- KNaLi4Sb2 (R-3m), (0001) surface: r2SCAN+rVV10 ionization energy 1.6 eV
- triclinic LiMg15Al2Te18 (P-1), point defect Na_{Mg}: r2SCAN, against HSE06's band edges defect's donor level, below the conduction-band bottom 1.44 eV, defect's acceptor level, above the valence-band top 1.49 eV, defect's deepest level, from the nearer band edge 1.44 eV
- cubic Cu3Cd2Ge (P4_132): r2SCAN volume 15 Å³ per atom
- monoclinic Na15Cu(CN2)8 (Cm), no spin: r2SCAN density 2.38 g/cm³, cohesive energy 4.45 eV/atom
- CuMn2AlO6 (P-1), (-113) surface, on: cation: r2SCAN+U adsorption energy of H2O on a metal or metalloid ion -1.52 eV
- tetragonal Pt2FeAl (I4/mmm), (112) facet: RPBE (remark: on (112), next to Fe and Pt) energy of H2's fragments side by side in RPBE -0.38 eV
- orthorhombic Mg2InPSe2 (Imm2): HSE06 with spin-orbit coupling where it matters, at 300 K density-of-states mass of the holes in HSE06 1.43 mₑ
- HfTi4N4 (I4/m), (310) surface: r2SCAN work function 3.0 eV
- orthorhombic Ir3Sb3Te8 (Cmcm): r2SCAN bulk modulus 25 GPa
- tetragonal Na2ThCl6 (P4_2/mnm): r2SCAN+rVV10 elongation of the equilibrium shape 1.14, flatness of the equilibrium shape 1, mean surface energy of the equilibrium shape 0.22 J/m², formation energy of a 5 nm particle -2.313 eV per atom, share of the equilibrium shape on {001} 18 %
- tetragonal Bi2O2Se (I4/mmm): r2SCAN+rVV10 density 9.58 g/cm³, energy above competing phases -70 meV/atom, cohesive energy 3.81 eV/atom
- orthorhombic InOF (Pmmn): optB86b-vdW volume 13 Å³ per atom; vs experimental value: InOF (Fddd): volume = 12.48 Å³/atom (diffraction)
- Hf16AgC12S8 (P-3m1), (0001) surface: r2SCAN surface energy 0.3 J/m²
- orthorhombic LiTcO4 (Cmcm): r2SCAN shear modulus 22 GPa, Young's modulus 52 GPa
- tetragonal Mg2CdTe3 (P4_2/mmc), (111) facet: r2SCAN+rVV10 surface energy 0.2 J/m²
- NaCa5Nb6O19 (P21): r2SCAN volume 13 Å³ per atom